Computed values

With HSE06 hybrid DFT, we obtain for Ta2CrIr (P4/mmm) (at 8 GPa) (remark: without LO-TO splitting) an ω_max(Γ) of 309 1/cm.
With r2SCAN meta-GGA, we obtain for HfYB4 (Pmmm) (remark: without LO-TO splitting) an ω_max(Γ) of 805 1/cm.
Calculations on Ca3AgAl3Sn2 (P-62m) with PET-OMAD-S (machine-learned potential) (remark: without LO-TO splitting) yield an ω_max(Γ) of 281 1/cm.
Calculations on PtRh2Zn (Cmmm) with DFT (PBEsol) (remark: without LO-TO splitting) yield an ω_max(Γ) of 247 1/cm.
With HSE03, we obtain for ordered Ta0.8Nb0.2 (R-3m) (remark: without LO-TO splitting) an ω_max(Γ) of 174 1/cm.
With DFT (PBEsol), we obtain for yttrium disilicide (P6/mmm) (+2.4% uniaxial strain along [1-100]) (remark: without LO-TO splitting) an ω_max(Γ) of 440 1/cm.
Calculations on Ca2In3GaTe8 (Pm) with DFT (PBEsol) (remark: without LO-TO splitting) yield an ω_max(Γ) of 212 1/cm.
Calculations on LaTeI (P4/nmm) with DFT (PBEsol) (remark: without LO-TO splitting) yield an ω_max(Γ) of 148 1/cm.
Calculations on TaRuNi4 (F-43m) with DFT (PBEsol) (remark: without LO-TO splitting) yield an ω_max(Γ) of 438 1/cm.
With DFT (PBEsol), we obtain for germanium oxide (Pna21) (remark: without LO-TO splitting) an ω_max(Γ) of 911 1/cm. Measurements on GeO2 (rutile-type, P42/mnm) find a highest zone-centre phonon of 873 cm⁻¹ (300 K, micro-Raman spectroscopy).
With PET-MAD-S 1.6 (machine-learned potential), we obtain for Si4GeC3 (P-43m) (+1.6% biaxial strain in the (001) plane, other dimensions held) (remark: without LO-TO splitting) an ω_max(Γ) of 685 1/cm.
Calculations on fluorite-type PtSn2 (-2.4% biaxial strain in the (110) plane) with PET-OMAD-S (machine-learned potential) (remark: without LO-TO splitting) yield an ω_max(Γ) of 156 1/cm.
Calculations on Nb5Ir (Cmmm) with r2SCAN meta-GGA (remark: without LO-TO splitting) yield an ω_max(Γ) of 253 1/cm.
Calculations on Hg2Zn2Se3Te (Cm) (+2.4% biaxial strain in the (001) plane, other dimensions held) with r2SCAN meta-GGA (remark: without LO-TO splitting) yield an ω_max(Γ) of 192 1/cm.
With PET-OMat-S (machine-learned potential), we obtain for ZrTaW2Si2 (Fmm2) (remark: without LO-TO splitting) an ω_max(Γ) of 444 1/cm.
With r2SCAN meta-GGA, we obtain for KIF6 (R-3) (remark: without LO-TO splitting) an ω_max(Γ) of 568 1/cm.
With r2SCAN meta-GGA, we obtain for HgSiS (Pmn21) (remark: without LO-TO splitting) an ω_max(Γ) of 384 1/cm.
Calculations on LaTi2Zn4 (I4/mmm) with PET-OMat-S (machine-learned potential) (remark: without LO-TO splitting) yield an ω_max(Γ) of 238 1/cm.
Calculations on TaNiSi (F-43m) (-2% biaxial strain in the (001) plane) with DFT (PBEsol) (remark: without LO-TO splitting) yield an ω_max(Γ) of 333 1/cm.
Calculations on Rb2LiBi (Cmcm) (-2% biaxial strain in the (001) plane) with DFT (PBEsol) (remark: without LO-TO splitting) yield an ω_max(Γ) of 416 1/cm.
With PET-OMat-S (machine-learned potential), we obtain for Al3Ru2 (P-3m1) (remark: without LO-TO splitting) an ω_max(Γ) of 358 1/cm.
With HSE06 hybrid DFT, we obtain for Zn3SnTe4 (I-42m) (remark: without LO-TO splitting) an ω_max(Γ) of 174 1/cm.
Calculations on Nb2V3Al (R-3m) (+1.2% biaxial strain in the (11-20) plane) with PET-OMAD-S (machine-learned potential) (remark: without LO-TO splitting) yield an ω_max(Γ) of 424 1/cm.
Calculations on Sr2BaBN3 (P4/mmm) with DFT (PBEsol) (remark: without LO-TO splitting) yield an ω_max(Γ) of 1657 1/cm.